Computed values

An ultrathin sheet of PbGeAs2 [Cm, #8] (1-layer slab) was studied in r2SCAN meta-GGA (remark: doubtful), where its EA equals 4.28 eV.
K3MgCd2F9 [P-3m1, #164] was studied in DFT (PBEsol), where its electron effective mass m* equals 0.50 m_0.
In2Ga3AlSb6 [P3m1] was studied in DFT (PBEsol), where its calculated energy gap between occupied and unoccupied states equals 0.000 eV.
Within PET-MAD-S 1.6 (machine-learned potential), Zn2C [P42/mnm, #136] is found to have a stiffness matrix element C44 of 87.66 GPa and a Poisson's ratio (Hill) of 0.276.
Within HSE06 hybrid DFT, the neutral Ge vacancy in TiGeO4 [P-421m, #113] (24-site supercell) is found to have a calculated largest gap near EF of 1.340 eV, a calculated energy gap between occupied and unoccupied states of 0.935 eV, a total spin moment per cell of 4 μ_B and a highest spin moment of any atom of 0.943 μ_B.
Within DFT (PBEsol), Zn substituting for B in LiBO2 [I-42d] (25% Zn) is found to have a total spin moment per cell of 1 μ_B and a highest spin moment of any atom of 0.140 μ_B.
Within optB88-vdW, W substituting for Mo in MoGeSi [Cmcm, #63] (x_W = 25%) is found to have a density of states N(E) averaged over approximately EF ± 0.4 eV of 0.194 states/eV per atom.
Within DFT (PBEsol), a (1 0 0)-oriented surface of Zr2Ti2NbN5 [C2/m, #12] (slab thickness = 17.9 Å) is found to have a density of states N(E) averaged over approximately EF ± 0.2 eV of 0.392 states/eV per atom.
An ultrathin sheet of Ga2TeSe [R3m, #160] (1-layer slab) was studied in r2SCAN+D4, where its calculated band gap Eg equals 1.67 eV. When GaTe0.5Se0.5 (alloy, monoclinic, C2/m) is measured, the band gap is 1.8 eV (nanostructure, photoluminescence).
Within DFT (PBEsol), a (11-20)-oriented surface of InGaAsSb [P3m1, #156] (slab thickness = 10.7 Å) is found to have an ionisation energy of 4.82 eV.
An ultrathin sheet of AuAlSe2 [Pmn21, #31] (1-layer slab) was studied in HSE06@PBE, where its calculated band gap Eg equals 1.42 eV.
Within PET-OMAD-S (machine-learned potential), Al8P3As2Sb3 [Pm] is found to have a bulk modulus B of 65 GPa.
Within r2SCAN+D3(BJ), an ultrathin sheet of Hf3S5Se [R3, #146] (2-layer) is found to have a hole effective mass (harmonic mean over directions) of 0.267 m_0.
The neutral S vacancy (site 3 of 3) in CeOS [P3m1, #156] (36-site supercell) was studied in PBE0, where its calculated energy gap between occupied and unoccupied states equals 0.000 eV, its total spin moment per cell equals 2 μ_B and its highest spin moment of any atom equals 0.611 μ_B.
A sheet of Al2SeS was studied in r2SCAN meta-GGA, where its ionisation energy equals 6.31 eV.
A (0 1 0)-oriented surface of Cd3SSeTe [Imm2, #44] (slab thickness = 6.6 Å) was studied in HSE06@PBE, where its EA equals 3.95 eV.
The neutral Al vacancy in InAlPAs [Pmm2, #25] (32-site supercell) was studied in DFT (PBE) (remark: doubtful: the moment doesn't fit the electron count, so bands are partly filled on this k-mesh), where its total spin moment per cell equals 1.693 μ_B and its highest spin moment of any atom equals 0.133 μ_B.
A neutral H interstitial in β-MoB2 [R-3m] (24-atom cell) was studied in r2SCAN meta-GGA, where its max. displacement of host atoms equals 0.073 Å.
Within HSE06@PBE, a (1 1 0)-oriented surface of cubic indium phosphide [F-43m, #216] (slab thickness = 8.4 Å) is found to have an ionisation energy of 5.63 eV. In the lab, it shows an ionisation energy of 5.85 eV ((110) face, photoemission).
Within PET-OMAD-S (machine-learned potential), the (100) surface of Mo2CoS4 [C2/m] (16.9 Å film) is found to have an E_surf of 2.71 J m-2.
Within DFT (PBEsol), a (1 0 0)-oriented surface of tetragonal strontium titanate (slab thickness = 8.2 Å) is found to have an ionisation energy of 6.22 eV. In experiments on SrTiO3 (cubic perovskite, Pm-3m), the ionisation energy is 7.5 eV ((001) face, photoelectron spectroscopy).
Within DFT (PBEsol), Cu4SiGeO8 [I-4m2, #119] is found to have a cell volume per atom of 10.7 Å^3/atom.
An ultrathin sheet of GaSBr [Pmmn, #59] (2-layer) was studied in HSE06@PBE, where its calculated minimum direct energy gap equals 2.336 eV.
Within HSE06@PBE, HfPtS2Se2 [Pm, #6] is found to have a calculated largest gap near EF of 1.018 eV and a calculated energy gap between occupied and unoccupied states of 1.018 eV.